Calculated properties

Pd5SnGe (P4/mmm, no. 123), neutral point defect v_{Pd} (12-fold site), cell size N_atoms = 28 by BEEF-vdW -> density of states within about 0.4 eV of the Fermi level 0.262 states/eV per atom
NbMoAs3 (Cm, no. 8) by MS-PBEl -> density of states within about 0.4 eV of the Fermi level 0.445 states/eV per atom
VIr8 (I4/mmm, no. 139) by DFT-r2SCAN -> density of states within about 0.4 eV of the Fermi level 0.864 states/eV per atom
Mn2FeGe3 (Cmmm), neutral Ge-on-Fe antisite, 36-atom cell by DFT-r2SCAN -> density of states within about 0.4 eV of the Fermi level 0.469 states/eV per atom, spin polarisation near the Fermi level 0.69 %, net spin moment of the cell 35.78 μB, largest spin moment on one atom 2.611 μB
indium bismuthide (P4/nmm, no. 129) by DFT-r2SCAN (remark: doubtful: it relaxed to a cell whose proportions differ from the given one's by over 8%) -> density of states within about 0.4 eV of the Fermi level 0.287 states/eV per atom
HfTiInAl (P4mm, no. 99) by DFT-HSE06 -> density of states within about 0.4 eV of the Fermi level 0.540 states/eV per atom
Ba2Pt3Cu (R-3m, no. 166) by DFT-PBEsol -> density of states within about 0.4 eV of the Fermi level 0.427 states/eV per atom, shear modulus (Hill average) 38.91 GPa, Young's modulus (Hill average) 104.1 GPa, elastic constant C11 174.5 GPa, elastic constant C12 80.40 GPa, elastic constant C13 71.78 GPa
Sc3ZrO (Cm), neutral Zr vacancy (12-fold site), 30-atom cell by HSEsol -> density of states within about 0.4 eV of the Fermi level 0.718 states/eV per atom
Pd7CuAs2 (I4/mmm, no. 139), point defect Si_{As}, substituted fraction x = 1/6 by AM05 -> density of states within about 0.4 eV of the Fermi level 0.473 states/eV per atom
NbCrNi14 (P4/mmm, no. 123), neutral point defect Nb_{Ni} (site 5 of 5), cell size N_atoms = 32 by DFT-PBEsol -> density of states within about 0.4 eV of the Fermi level 1.324 states/eV per atom, spin polarisation near the Fermi level 8.27 %, largest spin moment on one atom 1.486 μB
BaRhCoSn2 (P4/nmm, no. 129) by DFT-PBEsol -> density of states within about 0.4 eV of the Fermi level 0.868 states/eV per atom
Sc5RuAu4 (P4/mmm), Lu substituting for Sc (site 1 of 3), 20% Lu by LAK -> density of states within about 0.4 eV of the Fermi level 0.547 states/eV per atom
Sn3Ge3Si (Imm2, no. 44), neutral point defect v_{Sn} (site 2 of 6), cell size N_atoms = 28 by DFT-HSE06 -> density of states within about 0.4 eV of the Fermi level 0.157 states/eV per atom
fcc nickel by PBEsol+SOC -> density of states within about 0.4 eV of the Fermi level 1.520 states/eV per atom, largest spin moment on one atom 0.646 μB, largest orbital moment on one atom, in size 0.045 μB; vs expt.: ordered moment = 0.62 μB (for Ni, neutron scattering)
Ta2Nb4C3 (Cm, no. 8), neutral point defect v_{Nb} (site 1 of 4), cell size N_atoms = 27 by r²SCAN+SOC -> density of states within about 0.4 eV of the Fermi level 0.436 states/eV per atom
Li4Pt3Si (R32, no. 155), point defect As_{Si}, substituted fraction x = 1/4 by DFT-r2SCAN -> density of states within about 0.4 eV of the Fermi level 0.245 states/eV per atom